Computed values

Cu₂K₂S₄Th (C2/m, No. 12) / HISS / calculated band gap 2.39 eV [observed: band gap 2.17 eV (optical measurement)]
CCdHf₂ (R-3m, No. 166) / hybrid DFT (HSE06) / calculated band gap 0.00 eV
NbS₅V (P2₁/m, No. 11) / HSE12 / calculated band gap 0.87 eV
K₄Sb₂Zn (R-3m, No. 166) / DD-RSH-CAM / calculated band gap 1.99 eV
Cs8AsPI2 (C2/m) / hybrid DFT (HSE06) / calculated band gap 0.40 eV
GeIn₅ (Cmmm, No. 65), cell parameters taken from In₅Sn / hybrid DFT (HSE06) / calculated band gap 0.00 eV
Cs4SSe (P4/mmm) / WC / calculated band gap 1.92 eV
C₆Si₃TaZr₂ (P3m1, No. 156) / MS2 / calculated band gap 0.00 eV
AlLiMoOs (F-43m, No. 216), +2.4% equibiaxial strain in (001), other strain components zero / DFT-LDA / calculated band gap 0.00 eV
CsRbAuP (Ama2) / DSH / calculated band gap 2.03 eV
CdF₆Mo (R-3, No. 148), cell parameters taken from ZnMoF₆ / hybrid DFT (HSE06) / calculated band gap 2.26 eV
TiSiO4 (I41/a) / hybrid DFT (HSE06) / calculated band gap 4.17 eV
ordered Mg₀.₂Cd₀.₈Se (I-4m2, No. 119) / hybrid DFT (HSE06) / calculated band gap 1.85 eV
Hg₂PbTe₄Zn (R3m, No. 160), cell parameters taken from CdHg₂ZnTe₄ / CAM-B3LYP+SOC / calculated band gap 2.49 eV
Ca₂N₃P (Cmc2₁, No. 36) / hybrid DFT (HSE06) / calculated band gap 3.55 eV
Ga₃In₃P₄Sb₂ (P3m1, No. 156) / GAM / calculated band gap 0.00 eV
ClNa₂O₆Sc (R-3, No. 148) / MS2 / calculated band gap 1.60 eV
BaCaSSe (P1, No. 1) / hybrid DFT (HSE06) / calculated band gap 2.87 eV
Nb2RuAl3 (R-3m) / HISS / calculated band gap 0.00 eV
Ag2Te (P63/mmc) / HSEsol / calculated band gap 0.00 eV [observed: Ag2Te (P21/c): band gap 0.05 eV]
Ba₂F₆Zn (P-3m1, No. 164) / HISS / calculated band gap 9.44 eV
AgAl₃As₂Te₂ (P-4m2, No. 115), (100) in-plane biaxial strain of +0.8% / hybrid DFT (HSE06) / calculated band gap 1.56 eV
CN₃RuTi₃ (R3m, No. 160) / DFT-LDA / calculated band gap 0.00 eV
B₂NP (Pmc2₁, No. 26) / optB88-vdW / calculated band gap 1.22 eV
full-Heusler TaFe2Al (Fm-3m), +2.4% biaxial strain in the (110) plane, other dimensions held / mBEEF / calculated band gap 0.84 eV
CaSr₂ (R-3m, No. 166) / DFT-LDA / calculated band gap 0.00 eV
beta-germanium(IV) nitride, -3% equibiaxial strain in (10-10), other strain components zero / M05-2X / calculated band gap 7.64 eV
Al2ZnGeN4 (I-4) / hybrid DFT (HSE06) / calculated band gap 4.11 eV
Bi₄MgO₈ (P-1, No. 2) / HISS / calculated band gap 2.66 eV
F₆GaInKNa (F-43m, No. 216) / DD-r2SCANH / calculated band gap 6.91 eV
ordered Al₀.₅Ga₀.₅ (P-6m2, No. 187) / HSE03 / calculated band gap 0.00 eV
Ca2TiPbO6 (Fm-3m) / HISS / calculated band gap 4.54 eV